First-principles data

r²SCAN run on cubic BiK3 finished: volume = 39.8 Å^3/atom [lab value: BiK3 (P63/mmc): volume 45.17 Å³/atom (diffraction)]
phonons alone in PBEsol, at 300 K run on Zr3MgN4 in Pm-3m, #221 finished: electron mean free path at 300 K = 9.8 nm
HSE run on Li2GeTeO6 in R3, #146 finished: calculated E_g^dir = 5.47 eV, calculated energy gap including spin-orbit interaction = 5.26 eV [lab value: band gap 4.65 eV (powder, diffuse reflectance)]
r2SCAN+rVV10 run on BaGe5 in Imma, #74 finished: charge-current spin polarization P_j (majority spin positive) = 0.0 %, rms group velocity of electrons at the Fermi energy = 9.52 10⁵ m/s, min. plasma freq. over all directions = 1.88 eV, ρλ product = 21.2 10⁻¹⁶ Ω m², ρλ along the best axis = 8.9 10⁻¹⁶ Ω m², resistivity scaling figure of merit ρ_0 × λ (worst axis) = 98.3 10⁻¹⁶ Ω m²
r2SCAN+rVV10 run on C15 LaPt2 in Fd-3m finished: net magnetic moment μ = 0.00 μB/atom
HSE run on ordered K0.2Na0.8Cl in P63/mmc, #194 finished: calculated E_g^dir = 6.48 eV
r²SCAN run on ordered Na0.5Li0.5I in I-42d, #122 finished: ΔE_f = -1.39 eV/atom
r2SCAN, for the best-conducting or the mean polarisation run on Pd4Na7As in P4/mmm, #123 finished: energy of the lowest-lying plasmon mode for the most conducting or the mean polarization = 6.85 eV